First-principles data

At the DFT-PBEsol level, stishovite (SiO2) (remark: without LO-TO splitting) shows a highest-frequency Γ mode without LO–TO splitting of 926 cm^-1. Experiment gives it a highest zone-centre phonon of 966.2 cm⁻¹ (Raman).
At the DFT-PBEsol level, Co3Cu (P-3m1) ((11-20) in-plane biaxial strain of -0.75%) shows an atomic volume of 10 Å^3/atom.
At the DFT-r2SCAN level, a two-dimensional crystal of MoSe2 shows an E_vac − E_VBM of 5.6 eV.
At the DFT-r2SCAN level, ordered HgSe0.25Te0.75 (P-43m) shows an atomic volume of 34 Å^3/atom.